r²SCAN gives WN in No. 186 a volume of 11.7 Å³/atom. Measurements on WN (P-6m2) find a volume of 10.23 Å³/atom (diffraction).
GGA-PBEsol gives HfZrO4 in Pmmn (-0.8% uniaxial strain along [100]) a volume of 10.9 Å³/atom.
GGA-PBE gives NaAgO in No. 216 a volume of 15.4 Å³/atom. As measured, NaAgO (I-4m2) has a volume of 17.37 Å³/atom (diffraction).
GGA-PBE gives tetragonal PbTiO3 in P4mm a density of 7.141 g/cm³, a mean distance to the nearest neighbour of 1.990 Å, a lattice constant a of 3.839 Å, a lattice constant c of 4.782 Å and a shortest distance from Pb to another atom of 2.484 Å. Experimentally, it has a density of 7.9 g/cm³ (single crystal) and a = 3.899, c = 4.15 Å (298 K, diffraction).
DFT-LDA predicts that Ga4SbAs3 in P3m1 has a volume of 23.6 Å³/atom.
PBE+U gives TlSbVO<sub>4</sub> in No. 95 a magnetic moment of 0.00 μB/atom.
GGA-PBE predicts that MgZnBr<sub>4</sub> in No. 65 has a volume of 27.6 Å³/atom.
GGA-PBE gives zinc-blende GaAs (under biaxial strain of +2% in the (110) plane, other dimensions fixed) (remark: doubtful: it includes the strain energy of another functional's geometry) an energy relative to the unstrained cell of -7.181 meV/atom.
PBE+D3(BJ) gives HfSSe in No. 6 (biaxially strained by -1.5% in the (001) plane) a longest distance from Se to its first shell of neighbours of 2.662 Å and a strain normal to the (001) plane of 0.561 %.
GGA-PBE predicts that Lu<sub>2</sub>SiGe in No. 31 (remark: doubtful: it includes the strain energy of another functional's geometry) has a formation energy of -0.74 eV/atom.
GGA-PBEsol gives MgZnO<sub>2</sub> in No. 123 (under biaxial strain of +1.5% in the (001) plane, other dimensions fixed) a mean distance to the nearest neighbour of 2.119 Å, a shortest distance from Zn to its first shell of neighbours of 2.119 Å and a longest distance from Zn to its first shell of neighbours of 2.156 Å.
GGA-PBEsol gives MoFeIn in I4mm a magnetic moment of 0.37 μB/atom.
MACE-MPA-0 (machine-learned potential) predicts that LaLuO<sub>3</sub> in No. 156 has a formation energy of -3.62 eV/atom.
GGA-PBEsol predicts that Ti2InC in P63/mmc (at 3 GPa) has a volume of 14.4 Å³/atom.
GGA-PBEsol predicts that M'-type YTaO<sub>4</sub> (biaxially strained by -1.2% in the (010) plane) has a longest distance from Ta to its first shell of neighbours of 2.184 Å and a strain normal to the (010) plane of 1.171 %.
PBE+D3(BJ) predicts that TiMo2ReS8 in P3m1 has a lattice constant a of 3.195 Å, a lattice constant c of 23.63 Å, a density of 5.426 g/cm³ and a mean distance to the nearest neighbour of 2.400 Å.
SevenNet-l3i5 (machine-learned potential) predicts that SnSi<sub>5</sub>Ge<sub>6</sub> in No. 8 has an elastic Debye temperature of 330.1 K.
GGA-PBEsol gives InGaSe<sub>2</sub> in No. 23 (+1% uniaxial strain parallel to [010]) a volume of 24.6 Å³/atom.
r2SCAN+D4 gives In<sub>2</sub>GaTe<sub>2</sub>Se in No. 71 (3 GPa) a density of states within about 0.2 eV of the Fermi level of 0.327 states/eV per atom.
DFT-LDA predicts that CdZnS<sub>2</sub> in No. 156 has a volume of 21.5 Å³/atom.
GGA-PBEsol gives LiLaTi<sub>2</sub>O<sub>6</sub> in No. 121 a volume of 11.1 Å³/atom.
LDA+U predicts that SrTaSbO6 in F-43m (on the lattice of CaTaSbO6) has an electron effective mass of 0.38 m_e.
PBE+D3(BJ) predicts that SiSe<sub>2</sub> in No. 72 (in the unit cell of SiS<sub>2</sub>) has a static dielectric constant of 8.2.
r²SCAN predicts that a nanosheet of Sn<sub>3</sub>Se<sub>4</sub>S<sub>2</sub> (uniaxially strained in-plane by -2%, normal to a shortest lattice vector) has an ionization potential of 6.44 eV.